Compound; Symmetry; Functional; ⟨ω_p⟩ [eV]; experiment
YIr3; R-3m; r2SCAN, from the Fermi surface; 3.09; -
Ru3Os; #194; r2SCAN, from the Fermi surface; 7.30; -
GeSb3S6; R3; r2SCAN+rVV10, from the Fermi surface; 1.93; -
tetragonal tungsten bronze Sr3Nb5O15; -; r2SCAN, from the Fermi surface; 2.22; -
LiSc2Ir; Fm-3m; r2SCAN, from the Fermi surface; 4.01; -
Rh2In3; #164; r2SCAN, from the Fermi surface; 5.60; -
FeB-type TiSi; Pnma; r2SCAN, from the Fermi surface; 2.47; -
MnP-type PtGe; #62; r2SCAN, from the Fermi surface; 4.51; -
SrAu3Al3; #59; r2SCAN, from the Fermi surface; 4.72; -
La5Bi4Te; #71; r2SCAN+rVV10, from the Fermi surface; 2.62; -
ScTa2O6; P321; r2SCAN, from the Fermi surface; 1.17; -
W3Al2Si4; #5; r2SCAN, from the Fermi surface; 2.80; -
Na2Sr4N; #141; r2SCAN, from the Fermi surface; 2.32; -
LaAgSi2; #63; r2SCAN, from the Fermi surface; 3.60; -
Sc4HfN5; #71; r2SCAN, from the Fermi surface; 4.42; -
Sr3Ge2N2; #11; r2SCAN, from the Fermi surface; 2.29; -
LiRu6P4; #187; r2SCAN, from the Fermi surface; 2.91; -
NiAs-type PdSb; -; r2SCAN, from the Fermi surface; 6.91; -
MoGe2; Pnma; r2SCAN+rVV10, from the Fermi surface; 1.31; -
YNi2B2C; #139; r2SCAN, from the Fermi surface; 4.73; plasma energy 4.25 eV (by reflectance and electron energy loss)
GaSn2Bi; I-42d; r2SCAN, from the Fermi surface; 1.48; -
AlTi4N3 MAX phase; -; r2SCAN, from the Fermi surface; 1.70; -
Chevrel-phase YMo6S8; -; r2SCAN, from the Fermi surface; 1.48; -
Au4HgIn3; Pmm2; r2SCAN+rVV10, from the Fermi surface; 6.75; -
Sc3Te2S2; #12; r2SCAN+rVV10, from the Fermi surface; 2.84; -
Ti3Pb; #194; r2SCAN, from the Fermi surface; 2.21; -
Hf2CP; #194; r2SCAN, from the Fermi surface; 4.57; -
In3Se2S2; C2/m; r2SCAN, from the Fermi surface; 3.42; -
V2SiC; P63/mmc; r2SCAN, from the Fermi surface; 3.49; -
ZrNb2W; Fm-3m; r2SCAN, from the Fermi surface; 7.70; -
Li3Sr3Cd; #44; r2SCAN, from the Fermi surface; 3.48; -
BaNb4O6; #123; r2SCAN, from the Fermi surface; 3.22; -